Simulation summary

compound, space group, case, theory, remark, result, measured
ordered Ta0.5Nb0.5W3, P4/mmm, -, hybrid DFT (HSE06), "doubtful: the k-mesh, or the interpolation on it, may be too coarse", DOS within ~0.2 eV of EF 0.302 states/eV per atom, -
AlInMgO4, R3m, -, PET-MAD-S 1.6+D3(BJ) (machine-learned potential), -, second-order elastic constant C44 77.53 GPa; Voigt-Reuss-Hill Poisson ratio ν_VRH 0.316; longitudinal sound speed in the polycrystalline material 7.420 km s⁻¹; shear sound speed (polycrystalline) 3.848 km s⁻¹; Debye temperature from elastic constants 576.1 K, -
CdAl2, Fm-3m, -, HSE12+SOC, -, calculated band gap 0.00 eV, -
Ag2MgSiTe4, I-42m, -, DFT (r2SCAN), without LO-TO splitting, top zone-centre optical mode 350 cm⁻¹, -
Na2CsNbO4, I-42m, -, DFT (PBEsol), -, second-order elastic constant C33 49.74 GPa; second-order elastic constant C44 15.14 GPa; Voigt-Reuss-Hill Poisson ratio ν_VRH 0.303; longitudinal sound speed in the polycrystalline material 4.055 km s⁻¹; shear sound speed (polycrystalline) 2.154 km s⁻¹; Debye temperature from elastic constants 275.1 K, -
ordered Ba0.5Sr0.5LaI5, C2, -, AM05, doubtful: the cell and its end members may not have kept one structure, BaLaI5–SrLaI5 mixing energy (C2/c endmembers as reference) 0.810 meV per atom, -
AgPd2W, P4/mmm, -, AM05, -, volume per atom 15.2 Å^3/atom, -
epsilon-InSe, -, under uniaxial strain of +2.4% in the [0001] direction, rVV10, -, energy difference ΔE with respect to the unstrained lattice 1.538 meV per atom; stress along the uniaxial loading direction (positive for tension) 0.603 GPa, -
Ga2AgSc3, P4/mmm, -, optB88-vdW, -, DOS within ~0.2 eV of EF 0.805 states/eV per atom, -
SnCdCu2SSe3, Cm, under uniaxial strain of +3% in the [010] direction, r²SCAN+rVV10, doubtful: the gap is so narrow that the bands may be crossed or inverted, calculated Eg^dir 0.039 eV, -
CsYSnCl6, P312, -2.25% biaxial strain in the (0001) plane, DD-RSH-CAM, -, calculated Eg^dir 6.560 eV, -
SnSr2O4, Cmce, -3% biaxial strain parallel to (100), DD-RSH-CAM, -, calculated Eg^dir 6.803 eV, "unstrained SnSr2O4 (Cmce): optical gap = 4.6 eV (roughly, at an unstated temperature, by optical absorption)"
AlZnCuAg, F-43m, -, DFT (PBEsol), -, E_form -0.08 eV per atom, -
Rh2BaSb, R-3m, -, DFT (PBEsol), -, lowest optical phonon frequency at Γ (imaginary shown as negative) 57.39 cm⁻¹; ab-plane electron-phonon resistivity at room temperature 20.34 μΩ cm; 300 K lattice-scattering resistivity along c 118.7 μΩ cm; dimensionless electron–phonon coupling λel-ph 0.294; electronic MFP λe (T = 300 K) 7.684 nm, -
SnHgAu2TeSe3, Cm, -, r²SCAN+SOC, doubtful: it includes the strain energy of another functional's geometry, E_form -0.15 eV per atom, -
TeCl3, Cm, pressure: 6 GPa, HSE06+D3, -, length of lattice vector a 5.937 Å; lattice parameter b 10.69 Å; length of lattice vector c 6.308 Å; ρ_calc 4.089 g/cm3; average nearest-neighbor distance 2.434 Å; d_min(Cl–first shell) 2.366 Å, -
rutile HfO2, P42/mnm, +2% biaxial strain in the (001) plane, WC, -, calculated Eg^dir 3.800 eV, "unstrained HfO2 (monoclinic, P21/c): smallest direct gap = 5.61 eV (powder, 300 K, diffuse reflectance)"
TaTi2SiC4, P3m1, -1.6% uniaxial strain along [0001], hybrid DFT (HSE06), -, lowest optical phonon frequency at Γ (imaginary shown as negative) 86.08 cm⁻¹, -
PbMn4Nb, F-43m, -, DFT (r2SCAN), -, "ρ_calc 8.294 g/cm3; average nearest-neighbor distance 2.762 Å; length of lattice vector a 7.467 Å; ⟨dNN⟩ (Pb site, 16-fold coordination) 3.134 Å", -
MnGe2I6, C2/m, -, r²SCAN+rVV10, -, lowest optical phonon frequency at Γ (imaginary shown as negative) 38.57 cm⁻¹, -
HgSn, Pm-3m, -, PBEsol+SOC, -, DOS within ~0.2 eV of EF 0.466 states/eV per atom; Fermi-surface average of vF 11.97 10⁵ m/s, -
ThSrF6, R-3, -, DFT (PBEsol), -, E_form -4.00 eV per atom, -
Sc2SeSCl2, Pmm2, -, HSE06+D3, -, calculated band gap 2.59 eV, -
CdKSbI5Br, P1, -, optB88-vdW, -, volume per atom 41.8 Å^3/atom, -
BiAcRb2S4, P2/m, pressure: 6 GPa, DFT (r2SCAN), -, lowest optical phonon frequency at Γ (imaginary shown as negative) 41.66 cm⁻¹; mean high-frequency relative permittivity 5.471; polarization-averaged long-wavelength refractive index 2.339, -
PdP2O6, Pmna, -, DFT (r2SCAN), -, length of lattice vector a 12.49 Å; lattice parameter b 4.583 Å; length of lattice vector c 4.272 Å; ρ_calc 3.589 g/cm3; average nearest-neighbor distance 1.575 Å; average O nearest-neighbor distance 1.529 Å, "a = 12.472, b = 4.571, c = 4.233 Å (diffraction, on the paper's own axes)"
ZnGaHf, Imma, -, PET-OMat-S (machine-learned potential), -, E_form -0.35 eV per atom, -
Ga2Cu2Zr, I4/mmm, -, MACE-MPA-0 (machine-learned potential), -, GH 34.67 GPa; E_VRH 94.72 GPa; second-order elastic constant C11 133.9 GPa; second-order elastic constant C12 114.2 GPa; second-order elastic constant C13 100.9 GPa; second-order elastic constant C33 161.2 GPa, -
PdCu4, I4/m, -, DFT (LDA), -, volume per atom 11.7 Å^3/atom, PdCu4 (P42/m): volume = 12.44 Å³/atom (diffraction)
Sc2AgAsSe2, I-4m2, -, DFT (PBEsol), -, volume per atom 26.8 Å^3/atom, -
ordered Al0.75In0.25N, P-43m, -, PBEsol0, -, calculated band gap 4.43 eV, -
NaCl-type MgSe, -, "uniaxial ε_[111] = -2.25%, ε⊥ = 0", DFT (LDA), -, calculated Eg^dir 2.620 eV, "unstrained MgSe (zinc blende, F-43m): band gap = 4.05 eV (300 K)"